Ca4Gd2Mg3 (space group I4/mmm); PBE; incompressibility 24 GPa
TiPO₃F₃ (space group P-1, No. 2), spin polarization neglected; r2SCAN+rVV10; incompressibility 35 GPa
K2Mo5O15 (space group P21/m); r2SCAN+rVV10; incompressibility 68 GPa
CrN (space group P6₃/mmc, No. 194); r2SCAN; incompressibility 265 GPa; vs expt.: CrN (Pnma): bulk modulus = 243 GPa (zero-pressure modulus from compression)
Be₂NiFeO₄ (space group P-3m1, No. 164); r2SCAN+U; incompressibility 187 GPa
Be₂B₂O₅ (space group I-42m, No. 121); r2SCAN; incompressibility 115 GPa
ScVN2 (space group P63/mmc); r2SCAN; incompressibility 272 GPa
CsSrFe4As4 (space group P4/mmm); r2SCAN; incompressibility 44 GPa